Computed values

SrLaCuO4 (space group I4mm) / DFT-HSE06 / cell volume per atom: 13.0 Å^3/atom
manganese(II) carbodiimide (space group P6₃/mmc) / DFT-r2SCAN / cell volume per atom: 11.3 Å^3/atom
Mg3Sb2 (space group P42/nmc) / r²SCAN+rVV10 / cell volume per atom: 29.1 Å^3/atom [observed: Mg3Sb2 (P-3m1): volume 26.18 Å³/atom (diffraction)]
MnOs₂Si (space group Fm-3m) / DFT-PBE / cell volume per atom: 13.1 Å^3/atom
Rb3FeCl5 (space group Cmcm) / r²SCAN+U+rVV10 / cell volume per atom: 27.8 Å^3/atom
MnMgGe (space group P4/nmm) / r²SCAN+rVV10 / cell volume per atom: 17.3 Å^3/atom [observed: volume 17.21 Å³/atom (diffraction)]
Al₃V₃ZrHf₂ (space group R-3m) / DFT-r2SCAN / cell volume per atom: 17.2 Å^3/atom
AuNa₂RbS₂ (space group Pnnm) / DFT-HSE06 / cell volume per atom: 27.8 Å^3/atom
Mg₂KRbH₆ (space group P4/mmm) / DFT-HSE06 / cell volume per atom: 13.3 Å^3/atom
CdPt₄Ce (space group F-43m) / DFT-r2SCAN / cell volume per atom: 18.3 Å^3/atom
lithium rhenate(VII) (space group P6₃mc) / DFT-PBE / cell volume per atom: 25.8 Å^3/atom [observed: LiReO4 (P-1): volume 14.47 Å³/atom (diffraction)]
BiLuO₂Cl₂ (space group P4mm) / r²SCAN+rVV10 / cell volume per atom: 17.0 Å^3/atom